With Boltzmann equation in r²SCAN, we obtain for Cd2OTe (space group I-42d) (remark: without scattering by electrons) a ratio of the best direction's lattice thermal conductivity to the worst's at 300 K by the Boltzmann equation in r2SCAN of 1.04, a lattice thermal conductivity in its worst direction at 300 K by the Boltzmann equation in r2SCAN of 2.34 W/(m K) and a mean lattice thermal conductivity in r2SCAN at 300 K of 2.4 W/(m K).
With DFT (r2SCAN), we obtain for orthorhombic InNi3Y3Sb2 (space group Imm2) a bulk modulus of 91 GPa.
With r²SCAN+U, we obtain for monoclinic Nb4Cu2O11 (space group Cc) a calculated least direct gap of 1.87 eV.
Calculations on rhombohedral ordered Mg0.5Cd0.5O (space group R-3m) with r²SCANh, of the electrons alone, at long wavelengths yield a birefringence of 0.030 and a refractive index of 1.989.
With Boltzmann equation in r²SCAN+rVV10, we obtain for Cs3In2As3 (space group C2/m) (temperature: 300) a mean lattice thermal conductivity at 300 K by the Boltzmann equation in r2SCAN of 0.44 W/(m K), a lattice thermal conductivity in its worst direction at 300 K by the Boltzmann equation in r2SCAN of 0.24 W/(m K), a ratio of the best direction's lattice thermal conductivity to the worst's at 300 K by the Boltzmann equation in r2SCAN of 2.87 and a mean width of the phonons, as a share of their frequency, in r2SCAN with dispersion forces at 300 K of 4.1 %.
Calculations on TaAu2 (space group Cmcm) with r²SCAN+rVV10 yield a net magnetic moment of 0.00 μB/atom.
Calculations on beta-SeO2 (space group Pmc2_1) with HSE06, on the structure from r²SCAN+rVV10, of the electrons alone, at long wavelengths yield a birefringence in HSE06 of 0.297 and a refractive index in HSE06 of 1.945. In the lab, SeO2 (P42/mbc) shows a size of the birefringence of 0.03 (at 589 nm) and a refractive index of 1.76 (at 589 nm).
With r²SCAN+rVV10, we obtain for Ag4Bi2O5 (space group Pnna) a shear modulus of 20 GPa and a Young's modulus of 54 GPa.
Calculations on orthorhombic OsIr2Te6 (space group Pnma) with DFT (r2SCAN) yield a net magnetic moment of 0.00 μB/atom.
Calculations on orthorhombic Pt3ZnO7 (space group Pmn2_1) with r²SCAN+U yield a volume of 10.8 Å³/atom.
With Meep, on r²SCAN with the gap of HSE06, we obtain for monoclinic Al2Ca3Sb4 (space group C2/c) a wire-grid extinction ratio at 365 nm of 48.2 dB and a wire-grid transmittance at 365 nm of 60 %.
With r²SCAN+rVV10, we obtain for orthorhombic HfRbCsO3 (space group Pnma) (temperature: 300) a lattice thermal conductivity along c at 300 K by the Boltzmann equation in r2SCAN of 1.18 W/(m K).
Calculations on orthorhombic VMgO3 (space group Pnma) with r²SCAN+U yield a largest atomic moment of 0.78 μB, a magnetisation of 0.00 T and a lead of parallel spins over the best other order of -13 meV per magnetic atom.
Calculations on orthorhombic HgTl2S2 (space group Pnnm) with DFT (r2SCAN) yield a density of 7.31 g/cm³, an energy above competing phases of 25 meV/atom and a cohesive energy of 2.43 eV/atom.
Calculations on fluorite-type In2Pt with DFT (r2SCAN) yield a volume of 21.9 Å³/atom. When In2Pt (Fm-3m) is measured, the volume is 21.48 Å³/atom (diffraction).
Calculations on Sc2GaS4 (space group C2/m) with DFT (r2SCAN) yield a volume of 22.6 Å³/atom.
Calculations on a rhombohedral Sn4Fe6Tb(01-12) slab (space group R-3m) with DFT (r2SCAN) yield a surface energy of 0.86 J/m2.
With hybrid DFT (HSE06), we obtain for cubic ordered Mg0.75Hg0.25S (space group P-43m) a calculated least direct gap of 2.99 eV, a calculated band gap with spin-orbit coupling of 2.96 eV, a density of 3.56 g/cm³ and an energy above competing phases of 17 meV/atom.
Calculations on a rhombohedral NbTlI3Br3(10-14) slab (space group R3) with r²SCAN+rVV10 yield a surface energy of 0.15 J/m2.
Calculations on tetragonal PtS (temperature: 300) with DFT (r2SCAN) yield a lattice thermal conductivity in its best direction at 300 K by the Boltzmann equation in r2SCAN of 75.79 W/(m K), a mean lattice thermal conductivity with one isotope of each element at 300 K by the Boltzmann equation in r2SCAN of 78.63 W/(m K), a share of the heat-carrying phonons' scattering that is by four-phonon collisions at 300 K by the Boltzmann equation in r2SCAN of 9.1 %, a free path beyond which half of the heat is carried at 300 K by the Boltzmann equation in r2SCAN of 185.8 nm, a lattice thermal conductivity along a at 300 K by the Boltzmann equation in r2SCAN of 75.79 W/(m K) and a lattice thermal conductivity along b at 300 K by the Boltzmann equation in r2SCAN of 75.79 W/(m K).
Calculations on tetragonal WOF4 (space group I4) with r²SCAN+rVV10 yield a bulk modulus of 24 GPa.
With Boltzmann equation in PET-MAD, on a structure that the potential relaxed and DFT didn't, we obtain for orthorhombic ordered Cs0.5K0.5AlO2 (space group Pbca) (temperature: 300) a mean lattice thermal conductivity at 300 K by the Boltzmann equation in a learned potential of 2.07 W/(m K), a lattice thermal conductivity in its best direction at 300 K by the Boltzmann equation in a learned potential of 2.16 W/(m K), a lattice thermal conductivity in its worst direction at 300 K by the Boltzmann equation in a learned potential of 2.00 W/(m K), a ratio of the best direction's lattice thermal conductivity to the worst's at 300 K by the Boltzmann equation in a learned potential of 1.08, a mean lattice thermal conductivity with one isotope of each element at 300 K by the Boltzmann equation in a learned potential of 2.08 W/(m K) and a mean width of the phonons, as a share of their frequency, at 300 K by the Boltzmann equation in a learned potential of 5.73 %.
With r²SCAN, calibrated, we obtain for monoclinic AlSbB2O6 (space group C2) an isomer shift of ¹²¹Sb of -5.53 mm/s.
Calculations on tetragonal ordered AgGa0.5Al0.5Te2 (space group I-42m) (temperature: 600, bands: hse06, carriers: electrons, doping: 19) with phonons at Γ and the response to a field (r²SCAN+rVV10) yield a static permittivity, as AMSET was given it of 11.0 and a polar phonon's effective energy of 26 meV.